Simulation summary

| formula | symmetry | case | measured | functional | remark | volume [Å³ per atom] |
|---|---|---|---|---|---|---|
| Ba2InTaO6 | P4/mmm | - | - | TPSS | - | 14.6 |
| ordered CoGe0.25Si0.75 | R3, no. 146 | (10-10) in-plane biaxial strain of -3.6% | - | GFN1-xTB (tight binding) | - | 11.2 |
| Al5Ag2Ni | Pmm2, no. 25 | - | - | EAM (force field) | doubtful: it relaxed to a cell whose proportions differ from the given one's by over 8% | 16.1 |
| ordered In0.5Al0.5Sb | R3m, no. 160 | (0001) in-plane biaxial strain of +0.75% | - | MACE-MPA-0 (machine-learned potential) | - | 33.2 |
| AlAg | P-6m2, no. 187 | uniaxial strain ε = +1.6% along [0001] | unstrained AlAg (R-3m): volume 17.18 Å³/atom (diffraction) | SevenNet-0 (machine-learned potential) | - | 17.0 |
| LaCuK2Cl6 | Fm-3m, no. 225 | P = 2 GPa | - | PBE+D3 | - | 27.5 |
| trigonal elemental selenium | P3221, no. 154 | - | volume 27.26 Å³/atom (diffraction) | r2SCAN+rVV10 | doubtful: it relaxed to a cell whose proportions differ from the given one's by over 8% | 26.8 |
| aluminium thiophosphate (AlPS4) | P-42c, no. 112 | (001) in-plane biaxial strain of +2.4% | unstrained AlPS4 (P222): volume 23.99 Å³/atom (diffraction) | PBE+D3(BJ) | - | 23.7 |
| CdSrOS | R3m, no. 160 | P = 4 GPa | - | SevenNet-0 (machine-learned potential) | - | 18.7 |
| Ti2CO2 | I4/mmm, no. 139 | P = 6 GPa | - | PBE+D3(BJ) | - | 11.4 |
| ordered ZnS0.875Se0.125 | P3m1, no. 156 | P = 20 GPa | - | PBEsol | - | 16.5 |
| Cu6Cr2O8BrCl | P4mm | - | - | LDA | - | 11.7 |